Simulation summary

compound & space group & system & theory & remark & result & measured \\
\hline
tetragonal Nd2SbO2 & #139 & -1% (110) biaxial strain & GGA-PBE & - & cell parameter a 3.955 angstrom; lattice parameter c 13.57 angstrom; calculated density 6.918 g/cm³; mean distance to the closest neighbouring atom 2.552 angstrom; min. Nd–1NN distance 2.303 angstrom; maximum first-shell bond length around neodymium 2.303 angstrom & unstrained Nd2SbO2 (I4/mmm): a = 3.965 Å (single crystal, 293 K, single-crystal X-ray diffraction) \\
tetragonal CaCuZrO4 & #107 & - & GGA-PBEsol & - & cell parameter a 3.745 angstrom; lattice parameter c 11.43 angstrom; calculated density 5.361 g/cm³; mean distance to the closest neighbouring atom 2.029 angstrom & - \\
SiGe3 & P3m1 & +1% biaxial strain in the (0001) plane & GGA-PBEsol & - & cell parameter a 3.987 angstrom; lattice parameter c 19.48 angstrom; calculated density 4.569 g/cm³; mean distance to the closest neighbouring atom 2.428 angstrom; min. Ge–1NN distance 2.411 angstrom; maximum first-shell bond length around germanium 2.470 angstrom & - \\
trigonal GaAlBi2 & #156 & +1% (0001) biaxial strain & GGA-PBEsol & - & cell parameter a 4.515 angstrom; lattice parameter c 7.320 angstrom; calculated density 6.613 g/cm³; mean distance to the closest neighbouring atom 2.754 angstrom; min. Bi–1NN distance 2.750 angstrom; maximum first-shell bond length around bismuth 2.768 angstrom & - \\
Si2N2O & Cmc21 & - & GGA-PBEsol & - & cell parameter a 8.921 angstrom; cell parameter along the b axis 5.518 angstrom; lattice parameter c 4.865 angstrom; calculated density 2.779 g/cm³; mean distance to the closest neighbouring atom 1.669 angstrom; min. Si–1NN distance 1.631 angstrom & a = 8.871, b = 5.491, c = 4.85 Å (diffraction, on the paper's own axes), density 2.84 g/cm³ (sinoite) \\
Nb3VO8 & Cmmm & +2.4% uniaxial strain along [001] & r²SCAN & - & cell parameter a 6.656 angstrom; cell parameter along the b axis 6.716 angstrom; lattice parameter c 6.216 angstrom; calculated density 5.470 g/cm³; mean distance to the closest neighbouring atom 2.001 angstrom; min. V–1NN distance 1.984 angstrom & - \\
trigonal Hf2S2TeSe & #156 & +1.2% (0001) biaxial strain & PBE+D3(BJ) & - & cell parameter a 3.734 angstrom; lattice parameter c 48.47 angstrom; calculated density 7.123 g/cm³; mean distance to the closest neighbouring atom 2.621 angstrom; min. Se–1NN distance 2.683 angstrom; maximum first-shell bond length around selenium 2.686 angstrom & - \\
trigonal Sr2VSnS6 & #164 & 6 GPa & GGA-PBEsol & - & cell parameter a 6.382 angstrom; lattice parameter c 5.610 angstrom; calculated density 4.508 g/cm³; mean distance to the closest neighbouring atom 2.555 angstrom; min. Sr–1NN distance 3.196 angstrom; maximum first-shell bond length around strontium 3.263 angstrom & - \\
W2MoSi6 & C222 & - & GGA-PBE & - & cell parameter a 4.613 angstrom; cell parameter along the b axis 7.998 angstrom; lattice parameter c 6.632 angstrom; calculated density 8.580 g/cm³; mean distance to the closest neighbouring atom 2.572 angstrom; min. Mo–1NN distance 2.581 angstrom & - \\
monoclinic CaMgH4 & #11 & - & GGA-PBE & - & cell parameter a 5.863 angstrom; cell parameter along the b axis 3.652 angstrom; lattice parameter c 6.110 angstrom; calculated density 1.765 g/cm³; mean distance to the closest neighbouring atom 2.016 angstrom; conventional unit cell angle β 100.3 deg & - \\
Ba2ZrSnO6 & P4/mmm & +2.4% biaxial strain in the (001) plane & GGA-PBEsol & - & cell parameter a 4.266 angstrom; lattice parameter c 8.159 angstrom; calculated density 6.494 g/cm³; mean distance to the closest neighbouring atom 2.252 angstrom; min. Sn–1NN distance 2.021 angstrom; maximum first-shell bond length around tin 2.133 angstrom & - \\
tetragonal InGa5Al2N8 & #119 & - & GGA-PBEsol & - & cell parameter a 6.406 angstrom; lattice parameter c 9.061 angstrom; calculated density 5.623 g/cm³; mean distance to the closest neighbouring atom 1.926 angstrom; min. N–1NN distance 1.882 angstrom; maximum first-shell bond length around nitrogen 2.089 angstrom & - \\
trigonal CdMnTe2 & #164 & - & GGA-PBE & not the ground state & cell parameter a 4.241 angstrom; lattice parameter c 6.890 angstrom; calculated density 6.538 g/cm³; mean distance to the closest neighbouring atom 2.958 angstrom & - \\
tetragonal Ba2HfTe4 & #139 & - & GGA-PBEsol & - & cell parameter a 5.490 angstrom; lattice parameter c 17.23 angstrom; calculated density 6.160 g/cm³; mean distance to the closest neighbouring atom 2.957 angstrom; min. Te–1NN distance 2.745 angstrom; maximum first-shell bond length around tellurium 2.882 angstrom & - \\
rhombohedral LaFeO3 & - & ferromagnetically ordered & GGA-PBE & - & cell parameter a 5.567 angstrom; lattice parameter c 13.34 angstrom; calculated density 6.756 g/cm³; mean distance to the closest neighbouring atom 2.076 angstrom & LaFeO3 (orthorhombic perovskite, Pbnm setting, Pnma): density 6.656 g/cm³ (X-ray density) \\
orthorhombic GaAlNP & #26 & +0.75% (001) biaxial strain & GGA-PBEsol & - & cell parameter a 3.532 angstrom; cell parameter along the b axis 6.083 angstrom; lattice parameter c 5.665 angstrom; calculated density 3.866 g/cm³; mean distance to the closest neighbouring atom 2.048 angstrom; min. Al–1NN distance 1.903 angstrom & - \\
hexagonal HfVS4 & #187 & -0.8% (0001) biaxial strain & PBE+D3(BJ) & - & cell parameter a 3.314 angstrom; lattice parameter c 11.79 angstrom; calculated density 5.295 g/cm³; mean distance to the closest neighbouring atom 2.448 angstrom; min. V–1NN distance 2.393 angstrom; maximum first-shell bond length around vanadium 2.393 angstrom & - \\
tetragonal YSc2AlN4 & #119 & +1.5% (001) biaxial strain & GGA-PBEsol & - & cell parameter a 4.612 angstrom; lattice parameter c 8.831 angstrom; calculated density 4.629 g/cm³; mean distance to the closest neighbouring atom 2.165 angstrom; min. Sc–1NN distance 2.136 angstrom; maximum first-shell bond length around scandium 2.308 angstrom & - \\
cubic CdO & #216 & - & GGA-PBEsol & - & cell parameter a 5.073 angstrom; calculated density 6.532 g/cm³; mean distance to the closest neighbouring atom 2.197 angstrom; min. O–1NN distance 2.197 angstrom; maximum first-shell bond length around oxygen 2.197 angstrom & CdO (rock-salt, Fm-3m): density 8.15 g/cm³ \\
monoclinic Ga2Al3As5 & #5 & - & GGA-PBEsol & - & cell parameter a 12.68 angstrom; cell parameter along the b axis 5.669 angstrom; lattice parameter c 8.963 angstrom; calculated density 4.338 g/cm³; mean distance to the closest neighbouring atom 2.454 angstrom; conventional unit cell angle β 135.0 deg & - \\
rhombohedral GaAl3O6 & #146 & -1.2% (0001) biaxial strain & GGA-PBE & - & cell parameter a 4.814 angstrom; lattice parameter c 13.33 angstrom; calculated density 4.593 g/cm³; mean distance to the closest neighbouring atom 1.874 angstrom; min. Ga–1NN distance 1.917 angstrom; maximum first-shell bond length around gallium 2.108 angstrom & - \\
Ru3Cu4Al3 & Pm & at 5 GPa & r²SCAN & - & cell parameter a 4.880 angstrom; cell parameter along the b axis 4.105 angstrom; lattice parameter c 6.434 angstrom; calculated density 8.469 g/cm³; mean distance to the closest neighbouring atom 2.468 angstrom; min. Cu–1NN distance 2.419 angstrom & - \\
trigonal Al2NP & #156 & - & GGA-PBEsol & - & cell parameter a 3.460 angstrom; lattice parameter c 5.764 angstrom; calculated density 2.749 g/cm³; mean distance to the closest neighbouring atom 2.025 angstrom; min. N–1NN distance 1.899 angstrom; maximum first-shell bond length around nitrogen 2.053 angstrom & - \\
orthorhombic CsSrBr3 & #62 & uniaxial [010] strain of -0.75% & GGA-PBEsol & - & cell parameter a 8.415 angstrom; cell parameter along the b axis 11.57 angstrom; lattice parameter c 8.106 angstrom; calculated density 3.875 g/cm³; mean distance to the closest neighbouring atom 3.112 angstrom; min. Br–1NN distance 2.980 angstrom & - \\